DFT results

With SevenNet-0 (machine-learned potential), we obtain for Zn4HgO5 (C2/m) a mean atomic volume of 11.8 Å³ per atom.
Calculations on Mn2B3 (P63/mmc) with DFT (PBEsol) yield a mean atomic volume of 7.9 Å³ per atom.
Calculations on trigonal Al3N2Sc9 (#164) (at 8 GPa) with TM yield a mean atomic volume of 17.1 Å³ per atom.
Calculations on Rh2CoGe (I4/mmm) with DFT-LDA yield a mean atomic volume of 12.5 Å³ per atom.
Calculations on trigonal C4MoSi2Zr (#156) (P3m1 site ordering, fraction of unlike pairs = 30%) with PET-MAD-S 1.6 (machine-learned potential) yield a mean atomic volume of 12.4 Å³ per atom.
Calculations on rhombohedral Ag2AlNiSc4 (#166) with SevenNet-0 (machine-learned potential) yield a mean atomic volume of 19.1 Å³ per atom.
With r2SCAN+rVV10, we obtain for PbSe (I4/mmm) a mean atomic volume of 31.0 Å³ per atom. In experiments on PbSe (Fm-3m), the volume is 28.45 Å³/atom (120 K, diffraction).
Calculations on tetragonal Ni7Pd5Sc2Ti2 (#121) ((001)-plane biaxial strain: +3%) with r2SCAN meta-GGA yield a mean atomic volume of 13.7 Å³ per atom.